At the r²SCAN+rVV10 level, orthorhombic KBrCl2 [Pbca] shows a calculated least direct gap of 2.92 eV. According to HSE06, monoclinic TlVO2F2 [P2_1] has a calculated least direct gap of 2.84 eV and a calculated band gap with spin-orbit coupling of 2.61 eV. At the r2SCAN level, trigonal BaAgCuS2 [P3m1] shows a calculated least direct gap of 1.25 eV. At the r²SCAN+rVV10 level, orthorhombic KNa5H5F [Pmmn] shows a calculated least direct gap of 4.47 eV. According to HSE06, GeI2 [Pnma] has a calculated least direct gap of 2.78 eV. Experiment gives GeI2 (P-3m1) a band gap of 2.59 eV (optical measurement). According to HSE06, orthorhombic Si(NH2)2 [Cmc2_1] has a calculated least direct gap of 2.32 eV. According to HSE06, tetragonal CaMnAsH [P4/nmm] has a calculated least direct gap of 1.59 eV. According to HSE06, hexagonal RbCdP [P6_3/mmc] has a calculated least direct gap of 0.89 eV, a density of 4.17 g/cm³ and an energy above competing phases of -67 meV/atom. At the r2SCAN level, Na3Ir(NO2)6 [R-3m] shows a calculated least direct gap of 3.01 eV. At the HSE06 level, cubic Li2TlSb [Fm-3m] shows a calculated least direct gap of 0.51 eV. According to HSE06, tetragonal strontium dioxide [I4/mmm] has a calculated least direct gap of 4.68 eV. At the r2SCAN level, orthorhombic Na2BaWO5 [Imm2] shows a calculated least direct gap of 3.37 eV. At the HSE06 level, tetragonal NaTl2NbTe4 [I-42m] shows a calculated least direct gap of 1.62 eV. At the HSE06 level, trigonal CdTi(BO3)2 [P-31c] shows a calculated least direct gap of 4.50 eV. According to HSE06, cubic Rb2AuRhF6 [Fm-3m] has a calculated least direct gap of 2.90 eV. At the HSE06 level, KHf2(AsO4)3 [R-3c] shows a calculated least direct gap of 6.31 eV. According to HSE06, RbAlMo2O8 [P-3m1] has a calculated least direct gap of 5.42 eV. At the HSE06 level, monoclinic dimercury oxide [C2/c] shows a calculated least direct gap of 1.80 eV and a calculated band gap with spin-orbit coupling of 1.54 eV. According to HSE06, rhombohedral stannic sulfide [R-3m] has a calculated least direct gap of 2.50 eV. In the lab, SnS2 (CdI2 type (C6), P-3m1) shows a smallest direct gap of 2.88 eV (direct transition, optical absorption). According to HSE06, orthorhombic Rb2SnBi2 [Ibam] has a calculated least direct gap of 0.93 eV. According to HSE06, monoclinic NaAsSe2 [Pm] has a calculated least direct gap of 0.73 eV. As measured, NaAsSe2 (Pc) has a band gap of 1.75 eV (powder, optical absorption edge). At the HSE06 level, Li6MgO4 [P42/nmc] shows a calculated least direct gap of 6.32 eV. At the r2SCAN level, monoclinic LiAs2PO7 [P2_1] shows a calculated least direct gap of 4.64 eV. At the HSE06 level, tetragonal TlInTe2 [I4/mcm] shows a calculated least direct gap of 1.08 eV.